When Cu<sub>2</sub>CdSiTe<sub>2</sub>S<sub>2</sub> [Fmm2, #42] is calculated with r²SCAN+rVV10, the volume is 23.0 Å3/atom.
When KCo<sub>2</sub>Se<sub>2</sub> [I4/mmm, #139] (nonmagnetic calculation) is calculated with DFT-r2SCAN, the volume is 19.0 Å3/atom.
When As<sub>16</sub>S<sub>17</sub> [P2, #3] is calculated with HSE06+D3, the volume is 24.1 Å3/atom.
When Ni<sub>3</sub>In<sub>2</sub>Se<sub>2</sub> [R-3m, #166] is calculated with DFT-r2SCAN, the volume is 17.2 Å3/atom.
We ran PBE0 on Sr<sub>5</sub>(BO<sub>3</sub>)<sub>3</sub>Cl [C222<sub>1</sub>, #20] and found that its volume is 14.7 Å3/atom. As measured, Sr5(BO3)3Cl (C2221) has a volume of 14.64 Å³/atom (diffraction).
We ran rev-vdW-DF2 on Bi<sub>2</sub>Te<sub>3</sub> (dibismuth tritelluride) [C2/m, #12] and found that its volume is 34.1 Å3/atom. In the lab, Bi2Te3 (R-3m) shows a volume of 33.87 Å³/atom (diffraction).
We ran DFT-r2SCAN on CsTa(PO₄)₂ [C2/m] and found that its volume is 16.9 Å3/atom.
We ran DFT-r2SCAN on Cs<sub>2</sub>CuMnCl<sub>6</sub> [C2/m, #12] and found that its volume is 28.1 Å3/atom.
When Zr3Al2N [P4132] is calculated with DFT-r2SCAN, the volume is 16.8 Å3/atom.
We ran DFT-r2SCAN on LiScGe [P4/nmm, #129] and found that its volume is 17.9 Å3/atom.
We ran DFT-r2SCAN on OsSbTe [P2<sub>1</sub>/c, #14] and found that its volume is 22.5 Å3/atom.
We ran DFT-r2SCAN on hexagonal Mn<sub>5</sub>Si<sub>3</sub> and found that its volume is 12.7 Å3/atom. In experiments on Mn5Si3 (P63/mcm), the volume is 12.38 Å³/atom (diffraction).